* Li$_{2}$ClF (space group #123), (110) surface plane, d$_{slab}$ = 16.5 Å: GGA-PBEsol (remark: doubtful: the cells may differ in a second way, such as a distortion that only some of them made, so their differences needn't come from the stated change) calculated band gap 6.20 eV
* CuPt-ordered In$_{2}$PAs (space group #160), (11$\bar{2}$0) surface plane, d$_{slab}$ = 8.5 Å: GGA-PBE calculated band gap 1.09 eV
* CuPt-ordered GaAlAs2 (space group R3m), (11-20) surface, 12.0 Å film: HSE06@PBE calculated band gap 1.55 eV
* HfZrGeSiO$_{8}$ (space group #82): HSE06@PBE calculated band gap 6.41 eV
* RuFe$_{2}$Ni (space group #123), (110) surface plane, d$_{slab}$ = 4.2 Å: GGA-PBEsol calculated band gap 0.00 eV
* CdTiCl$_{6}$ (space group #5), 2D slab, 2-layer-thick film: DFT-LDA calculated band gap 1.88 eV
* rhombohedral lithium metaniobate (space group #161): TPSS calculated band gap 3.66 eV; vs observed: band gap 4.2 eV (trigonal, single crystal)
* K$_{2}$AgSb (space group #63): GGA-PBE calculated band gap 1.18 eV
* Cs$_{2}$LiInCl$_{6}$ (space group #225): GGA-PBE calculated band gap 2.96 eV
* zinc monosulfide (ZnS), thin (10$\bar{1}$0)-oriented layer, thickness of about 10 Å, with substitution of the outermost S by Te: PBEsol+U calculated band gap 1.02 eV
* HfZr$_{3}$Se$_{2}$S$_{6}$ (space group #5): HSE calculated band gap 0.90 eV
* Ga$_{4}$PBi$_{2}$Sb (space group #121): GGA-PBE calculated band gap 0.00 eV
* CrB (space group Cmcm), (001) surface, 4.4 Å film: GGA-PBE (remark: doubtful) calculated band gap 0.00 eV; vs observed: bulk CrB (orthorhombic, Bf type, Cmcm): band gap 0 eV (metallic, no gap)
* SnSSe (space group #156), 2D slab, 2-layer-thick film: HSE06@PBE calculated band gap 1.43 eV; vs observed: SnSSe (alloy, P-3m1): band gap 1.59 eV (nanostructure, diffuse reflectance)
* GeSi$_{5}$ (space group #44), (100) surface plane, H-capped slab of thickness 5.8 Å: GGA-PBE calculated band gap 1.46 eV
* NiZn (space group #12): GGA-PBE calculated band gap 0.00 eV
* MgSnN2 (space group P3m1), (11-20) surface, 6.9 Å film: HSE03 calculated band gap 1.15 eV; vs observed: bulk MgSnN2 (alloy, Fm-3m): band gap 2.3 eV
* strontiofluorite (strontium difluoride), (311) surface plane, d$_{slab}$ = 13.9 Å: GGA-PBE (remark: doubtful: the cell's symmetry or starting geometry may have kept it from a lower structure) calculated band gap 5.28 eV
* ScVAl$_{2}$ (space group #47), (110) surface plane, d$_{slab}$ = 4.6 Å: GGA-PBEsol calculated band gap 0.00 eV
* rock-salt CsCl (space group Fm-3m), (001) surface, 13.8 Å film: HSE calculated band gap 5.85 eV; vs observed: bulk CsCl (CsCl type, Pm-3m): band gap 8.3 eV (mostly low-temperature values)
* Sr$_{4}$AlGa$_{3}$Ge$_{4}$ (space group #187): GGA-PBEsol calculated band gap 0.00 eV
* CaGa$_{4}$O$_{7}$ (space group #15): HSE06@PBE calculated band gap 4.18 eV
* B3 zinc monoxide: HSE calculated band gap 2.30 eV; vs observed: band gap 3.27 eV (zinc blende)
* bismuth oxyselenide (Bi$_{2}$O$_{2}$Se) (space group #139), (101) surface plane, d$_{slab}$ = 3.7 Å: GGA-PBEsol calculated band gap 1.69 eV